Q: What does r2SCAN meta-GGA give for a Cd_Au center in TiAu4Zn3 [P4/mmm, No. 123] (1 in 16)?
A: The substitution energy is 0.5 eV.

Task: estimate the DFT (PBEsol) result for the (101) facet of CaY2Zn2 [P4/mbm, No. 127] (11.8 Å film).
Answer: surface energy 1.0 J/m²

Q: What does HSE06 hybrid DFT give for a Cd_Ag center (site 2 of 4) in Ag4HgGe2S7 [Cc, No. 9] (1 in 8)?
A: The computed widest gap near the Fermi level is 1.378 eV and the computed gap between filled and empty levels is 0.000 eV.

Q: What does HSE06 hybrid DFT give for a P_N center in YWN3 [R3c, No. 161] (1 in 24)?
A: The computed widest gap near the Fermi level is 1.989 eV and the computed gap between filled and empty levels is 1.989 eV.

Task: estimate the r2SCAN meta-GGA result for the (001) facet of HfAg [P4/nmm, No. 129] (6.5 Å film).
Answer: surface energy 3.0 J/m²

Task: estimate the HSE06 hybrid DFT result for the (100) facet of WTiO4 [P21212, No. 18] (4.6 Å film) (remark: doubtful: this k-mesh is coarse for a metal).
Answer: electron affinity 4.7 eV

Q: What does r²SCAN+rVV10 give for the (110) surface of NiMoO4 [Cmcm] (9.4 Å film) (remark: doubtful)?
A: The ionization potential is 5.7 eV.

As measured, RuAl2 (Fddd) has a band gap of 0.3 eV (polycrystal, 95% dense, Arrhenius fit of resistivity above 500 K).
Q: What does HSE06 hybrid DFT give for RuAl2 [Fddd, No. 70]?
A: The computed widest gap near the Fermi level is 0.629 eV and the computed gap between filled and empty levels is 0.629 eV.

Task: estimate the HISS result for the (010) facet of Fe4Co3PtNi2 [Amm2, No. 38] (3.6 Å film).
Answer: net moment 2.1 μB per atom

Q: What does PET-MAD-S 1.6 (machine-learned potential) give for TiNb3CN3 [R3m]?
A: The elastic constant C44 is 160.4 GPa, the Poisson's ratio (Hill average) is 0.297, the longitudinal speed of sound in a polycrystal is 7.443 km/s, the transverse speed of sound in a polycrystal is 3.996 km/s and the elastic Debye temperature is 603.2 K.

Task: estimate the r²SCAN+rVV10 result for a V_Sb^{0} center in Ga4PAs2Sb [Pm, No. 6] (32-atom cell) (remark: doubtful: the moment doesn't fit the electron count, so bands are partly filled on this k-mesh).
Answer: net spin moment of the cell 0.500 μB and largest spin moment on one atom 0.109 μB

Task: estimate the r2SCAN meta-GGA result for a Bi_Cr center in C15 NbCr2 [Fd-3m, No. 227] (1 in 16).
Answer: density of states within about 0.4 eV of the Fermi level 0.919 states/eV per atom

Q: What does HSE06 hybrid DFT give for a Ga_Zn center in Zn2Si3O8 [C2/m, No. 12] (1 in 6)?
A: The substitution energy is 1.9 eV.

When Fe3GeTe2 (P63/mmc) is measured, the saturation moment per atom is 0.7391 μB (2 K, vibrating-sample magnetometry).
Q: What does TM give for Fe3GeTe2 [P63/mmc]?
A: The net moment is 1.1 μB per atom.

Q: What does MACE-MPA-0 (machine-learned potential) give for FeCoPt2Ni3 [P2/m, No. 10]?
A: The energy of formation is 0.0 eV per atom.

Task: estimate the r2SCAN meta-GGA result for a Ru_Ti center (6-fold site) in ε-titanium(II) oxide (1 in 18).
Answer: lattice constant a 5.001 Å, lattice constant c 2.878 Å, mean distance from the doped site to its 6 nearest neighbours 2.228 Å and change in volume per atom 1.356 %